Calculated properties

| formula | symmetry | case | measured | theory | calculated band gap Eg [eV] |
|---|---|---|---|---|---|
| NiTaSi2 | Pmm2 | - | - | SCAN | 0.0 |
| wurtzite ZnSe | - | +1.5% biaxial strain in the (0001) plane, other dimensions held | unstrained ZnSe (wurtzite, P63mc): band gap 2.8 eV (0 K, direct) | rSCAN | 1.8 |
| chalcopyrite ZnSiAs2 | - | - | band gap 1.7 eV | WC | 1.0 |
| BiBaSe2Br | I4mm | - | - | DFT-HSE06 | 0.0 |
| Ti2S2SeTe | P3m1 | - | - | DFT-HSE06 | 0.0 |
| Cd3TeO6 | P21/c | - | - | HSE06@PBE | 2.2 |
| Hf2SrBaO6 | P4/mmm | P4/mmm order with 33% unlike pairs | - | DFT-r2SCAN | 4.2 |
| rhombohedral GaLaO3 | - | started as R3c | GaLaO3 (orthorhombic perovskite, Pnma): band gap 4.4 eV | vdW-DF-cx | 3.5 |
| CuAuZn | Imma | - | - | DFT-PBEsol | 0.0 |
| NbTiO4 | P-42_1m | - | - | PW91 | 0.0 |
| WSSe | P-3m1 | - | WSSe (P3m1): optical gap 1.84 eV (film, 1 layer, photoluminescence band centre) | GFN1-xTB (tight binding) | 1.5 |
| HfGe2NbO8 | C222 | +2.4% uniaxial strain along [010], other dimensions held | - | DFT-PBE | 0.0 |
| ZnCdMg2O4 | P3m1 | P3m1 order with 20% unlike pairs | - | DFT-HSE06 | 2.2 |
| TiGa | P4/nmm | on the lattice of TiAl | - | WC | 0.0 |
| SnSi3O8 | Fmm2 | - | - | DFT-r2SCAN | 4.2 |
| Cu4Ni3 | I4/mmm | at 8 GPa | - | DFT-PBEsol | 0.0 |